delta-HAlO2 (Pnnm, #58) by GGA-PBEsol => volume 6.9 Å³/atom; vs experiment: HAlO2 (Pnma): volume 7.38 Å³/atom (diffraction)
InBNP (P3m1, #156), at 4 GPa by PET-OMat-S (machine-learned potential) => volume 13.7 Å³/atom
Re3N (P-6m2) by GGA-PBEsol => volume 12.1 Å³/atom
Fe2CoNi (Pmmm, #47), +3% biaxial strain in the (100) plane by GGA-PBEsol => volume 11.2 Å³/atom
VSeTe (P-6m2) by PBE+D3(BJ) => volume 21.3 Å³/atom
ordered PbS0.8Se0.2 (I4/mmm, #139) by GGA-PBE => volume 27.7 Å³/atom
TaRuIrCo (Pmmm, #47), -1.5% biaxial strain in the (100) plane by PET-OMat-S (machine-learned potential) => volume 13.8 Å³/atom
ordered Na0.5Li0.5TaO3 (Fm-3m, #225), at 2.5 GPa by PET-OMat-S (machine-learned potential) => volume 12.4 Å³/atom
Sc2ZrO5 (Cmc21, #36) by GGA-PBE => volume 13.8 Å³/atom
CoPt2Si6 (Immm, #71) by GGA-PBEsol => volume 14.6 Å³/atom
VCrB7C (Pm) by GGA-PBEsol => volume 7.3 Å³/atom
PtPdSi (F-43m, #216) by SevenNet-l3i5 (machine-learned potential) => volume 15.7 Å³/atom
ordered Hf0.25Zr0.5Ti0.25O2 (I-42m, #121), +1.5% uniaxial strain along [100] by r²SCAN => volume 11.1 Å³/atom
SiGe (Cm), -1.6% biaxial strain in the (001) plane by CHGNet 0.3.0 (machine-learned potential) => volume 21.8 Å³/atom
SnSSe (P63mc, #186), -0.8% biaxial strain in the (0001) plane by PBE+D3(BJ) => volume 23.7 Å³/atom
IrPb (R-3m, #166) by GGA-PBEsol => volume 19.2 Å³/atom; vs experiment: IrPb (P63/mmc): volume 19.21 Å³/atom (diffraction)